Calculated properties

crystal & space group & system & functional & remark & result & experiment \\
\hline
LaNa$_{2}$BiS$_{4}$ & P$\bar{1}$ & - & r²SCAN & - & m$_{h}$* (harmonic average over directions) 1.050 m_e & - \\
CoAu$_{2}$AgIn$_{2}$ & R3m & at the lattice parameters of PdAu$_{2}$AgIn$_{2}$ & PBEsol+DMFT & - & largest screened d-shell local moment in the paramagnetic phase 1.810 μB; highest instantaneous on-site magnetic moment of the d electrons 1.936 μB & - \\
LiAg$_{2}$TlSe$_{2}$ & P$\bar{3}$m1 & - & PET-OMat-S (machine-learned potential) & - & average volume per atom 23 Å³/atom & - \\
BiO$_{2}$ (bismuth dioxide) & C2/c & biaxially strained by +2% in the (001) plane & GGA-PBEsol & - & electron effective mass 0.57 m_e & - \\
Mo$_{4}$AlGeC$_{2}$ & P$\bar{6}$m2 & biaxially strained by +1.2% in the (10$\bar{1}$0) plane & r²SCAN & - & c lattice constant 13.15 Å; mass density 7.827 g/cm³; ⟨d$_{NN}$⟩ 2.271 Å; d$_{min}$(Mo–first shell) 2.103 Å; distance from Mo to its farthest first-shell neighbor 2.140 Å; strain component in the direction normal to (10$\bar{1}$0) -1.014 % & - \\
GaAl$_{4}$P$_{2}$As$_{3}$ & I$\bar{4}$m2 & - & HSE06 & - & ΔE$_{f}$ -0.6 eV per atom & - \\
Pb$_{2}$Zr$_{3}$O$_{8}$ & C2/m & biaxially strained by +1.5% in the (010) plane & r²SCAN & - & calculated energy gap 3.6 eV & - \\
Ag$_{3}$Te$_{6}$BrCl$_{2}$ & P1 & at 3 GPa & HSE03 & doubtful: the average over energy may be far from the value at the Fermi level itself, and can even change the other way & average DOS within approximately ±0.4 eV of the Fermi level 0.181 states/eV per atom & - \\
LaMnNP & P4/nmm & (001) biaxial strain, ε$_{∥}$ = +3%, ε$_{⊥}$ = 0 & HSE06 & - & calculated energy gap 0.0 eV & - \\
Li$_{2}$MnGeSe$_{4}$ & I$\bar{4}$2m & moments aligned in the same direction & GGA-PBEsol & - & net magnetic moment μ 0.6 μ_B/atom & - \\
InAl4As4Sb & I-4m2 & - & EV93 & - & energy at which optical absorption first reaches 10 per micrometre 2.443 eV; reflectivity at 589 nm 32.96 %; refractive index at 589 nm 3.690; k at 589 nm 0.150; refractive index at 193 nm 1.054; k at 193 nm 2.471 & - \\
ZrTiSn$_{2}$Se$_{2}$ & P4mm & - & PET-MAD-S 1.6 (machine-learned potential) & - & frequency of the lowest Γ-point optical mode (negative values denote imaginary frequencies) 65.99 cm-1 & - \\
PdNi$_{2}$CuIn$_{2}$ & Cmmm & - & PET-OMat-S (machine-learned potential) & - & frequency of the lowest Γ-point optical mode (negative values denote imaginary frequencies) 70.26 cm-1 & - \\
Ba$_{2}$Si$_{3}$O$_{8}$ (dibarium trisilicate) & P2$_{1}$ & biaxially strained by -0.75% in the (001) plane & HSEsol+SOC & - & calculated direct gap E$_{g}$,dir 6.203 eV & - \\
Pb$_{2}$Bi$_{2}$S$_{5}$ & P3m1 & P3m1 ordered phase, 21% dissimilar pairs & r2SCAN+rVV10 & doubtful: it includes the strain energy of another functional's geometry & ΔE$_{f}$ -0.5 eV per atom & - \\
FeBr$_{2}$ (iron(II) bromide) & C2/m & - & r2SCAN+rVV10 & not the ground state & net magnetic moment μ 0.0 μ_B/atom & FeBr2 (P-3m1): saturation moment per atom = 1.416 μB (in a saturating field, 4.2 K, magnetization above the metamagnetic transition at 3.15 T) \\
HfTaV$_{2}$Ge$_{2}$ & P4mm & - & HSE06 & - & bulk modulus K 190 GPa & - \\
ZrPtO4 & I41md & - & GGA-PBEsol & - & frequency of the lowest Γ-point optical mode (negative values denote imaginary frequencies) 90.57 cm-1 & - \\
PbMgS2 & I-42d & - & PET-MAD-S 1.6 (machine-learned potential) & - & ΔE$_{f}$ -1.0 eV per atom & - \\
SnGeO$_{3}$ & Cmcm & - & MACE-MPA-0 (machine-learned potential) & - & average volume per atom 15 Å³/atom & - \\
Pd$_{2}$CrTe$_{4}$ & C2/m & moments aligned in the same direction & HSE06 & doubtful & net magnetic moment μ 0.4 μ_B/atom & - \\
Ru$_{2}$PtPdNi$_{4}$ & Pmm2 & biaxially strained by +1% in the (010) plane & PET-OMAD-S (machine-learned potential) & - & average volume per atom 12 Å³/atom & - \\
Mg2AsBiO6 & R3 & - & GGA-PBEsol & - & total (electronic + ionic) dielectric constant 18 & - \\
BaInTe$_{2}$F & P4/mmm & - & HSE06 & doubtful: it includes the strain energy of another functional's geometry & ΔE$_{f}$ -1.5 eV per atom & - \\
Ti$_{2}$Co$_{3}$Ni$_{2}$Al$_{3}$ & P4mm & - & MN15-L & doubtful & net magnetic moment μ 0.3 μ_B/atom & - \\
palmierite-type Ba3Nb2O8 & R-3m & -0.5% biaxial strain in the (0001) plane & GGA-PBEsol & - & electron effective mass 0.43 m_e & - \\
Ba2Zn2Ge & C2/c & - & HSE06 & doubtful & average DOS within approximately ±0.2 eV of the Fermi level 0.570 states/eV per atom & - \\
Mn$_{4}$GaAl$_{3}$ & Pmmm & in the ferromagnetic phase & MVS & - & average DOS within approximately ±0.4 eV of the Fermi level 0.626 states/eV per atom; degree of spin polarisation around E$_{F}$ -32.84 %; largest local spin magnetic moment μ$_{spin}$ 3.247 μB & - \\
Sr3Zn & P4/mmm & - & HSE06 & - & average DOS within approximately ±0.2 eV of the Fermi level 0.619 states/eV per atom; Fermi velocity averaged over the Fermi surface 5.450 10⁵ m/s & - \\
TiMnTe$_{4}$ & P$\bar{3}$m1 & - & r2SCAN+rVV10 & - & net magnetic moment μ 0.5 μ_B/atom & - \\
hexagonal zinc sulfide & - & - & GGA-PBEsol & - & calculated energy gap 2.2 eV & band gap = 3.91 eV (2H, 2 K, gap at Gamma) \\
cubic silicon nitride & - & uniaxial ε_[110] = +1.6%, ε$_{⊥}$ = 0 & PET-OMAD-S (machine-learned potential) & - & strain energy per atom 4.430 meV/atom; uniaxial stress σ (positive in tension) 10.46 GPa & - \\